First-principles data

Compound; Space group; System; experiment; Theory; Remark; Computed Eg [eV]
GaAl3O6; Cm; +1% uniaxial strain along [100]; GaAl3O6 (alloy, R-3c): band gap 7.88 eV (film, XPS energy-loss onset); WC; -; 3.45
hexagonal Nb1 Sb1 Te4; P6̄m2; uniaxial [11̄00] strain of +2.4%; -; LDA; -; 0.00
tetragonal ordered Ga₀.₁₂₅Al₀.₈₇₅As; P4̄m2; (001) plane strained biaxially by +3%; -; HSE06; -; 1.79
antifluorite Li2Te; Fm-3m; at 1.5 GPa; -; r²SCAN; -; 2.85
BaTeSe; Fmmm; -1% biaxial strain in the (010) plane; -; PBEsol; -; 0.38
TeSO6; R-3; -; -; HSE06@PBE; -; 2.80
B1 sodium fluoride; -; (001) plane strained biaxially by +1%; unstrained NaF (Fm-3m): band gap 11.5 eV (approximate); GW (G₀W₀@PBE); -; 10.77
tetragonal ordered Ba₀.₅Sr₀.₅NbO₃; P4/mmm; 10 GPa; -; MS2; -; 0.00
Ge1 S1 Sb2 Te3; -; ultrathin sheet, uniaxial strain of -1.5% in the sheet plane, transverse to the shortest primitive vector; -; PBE; -; 0.45
AlN; F-43m; -; band gap 5.34 eV (zinc blende, indirect); HSE03; -; 4.31
Mg2SnSiO6; R3; -; -; HSE06; -; 5.12
AgCrSe2; R3m; -0.5% biaxial strain in the (0001) plane; unstrained AgCrSe2 (ordered layered phase, R3m): band gap 0.5 eV (single crystal, optical conductivity from reflectivity); PBE0; -; 1.55
HfWO5; Pmm2; -1% biaxial strain in the (001) plane; -; PBEsol; -; 0.15
tetragonal lithium manganese arsenate (LiMnAsO₄); I4̄; -; -; PBEsol; -; 1.18
WPtSi; Pnma; on the lattice of TiPtSi; -; PBEsol; -; 0.00
hexagonal lead sulfide (PbS); P6₃/mmc; optimized from the NiAs prototype; PbS (phase not stated): band gap 0.4 eV (195 K); r²SCAN+rVV10; doubtful: the gap is so narrow that the bands may be crossed or inverted; 0.12
CoMo; Pm-3m; on the lattice of WMo; -; optB88-vdW; -; 0.00
triclinic Bi1 Li1 O12 V4; P1̄; 5 GPa; -; LDA; -; 1.33
orthorhombic Ag1 As1 Cl1 In1; I2₁2₁2₁; (001) plane strained biaxially by +1%; -; PBE; -; 0.19
stannite Cu₂CdSiTe₄; I4̄2m; uniaxial [110] strain of +0.8%; -; WC; -; 0.29
monoclinic Al5 As1 Ga1 P1 Sb4; Pm; -; -; HSE06@PBE; -; 1.06
orthorhombic Ga1 Se1 Te1 Tl1; Ama2; -; -; HSE06@PBE; -; 0.73
rhombohedral Al2 N7 Sc5; R3̄m; uniaxial [0001] strain of -1%; -; PBE; -; 0.25
Ti2Sn3O10; Cmm2; -; -; HSE06; -; 3.47
tetragonal ordered Ba₀.₅Sr₀.₅ZrO₃; P4/mmm; (001) plane strained biaxially by -1.5%; -; WC; -; 3.19
wurtzite magnesium oxide; -; -; MgO (phase not stated): band gap 7.8 eV (bulk value, approximate); HSE06@PBE; -; 5.07
monoclinic ordered PtPdGe₀.₅Si₁.₅; Pm; (001) plane strained biaxially by -0.5%; -; vdW-DF; -; 0.00
monoclinic ordered Ge₀.₅Si₂.₅N₄; Pm; (001) plane strained biaxially by +3%; -; PBEsol; -; 3.45
tetragonal ordered GaP₀.₆As₀.₄; I4̄m2; -; GaP0.6As0.4 (alloy, F-43m): band gap 2.1 eV (300 K); mBJ; -; 2.13
cubic Fe1 Ru2 Si1; Fm3̄m; -; -; BLYP; -; 0.00
monoclinic B1 C3 Fe1 Sc3; Cm; -; -; LDA; -; 0.00
monoclinic Lu1 O8 Ta2 Y1; C2; -; -; r²SCAN; -; 4.65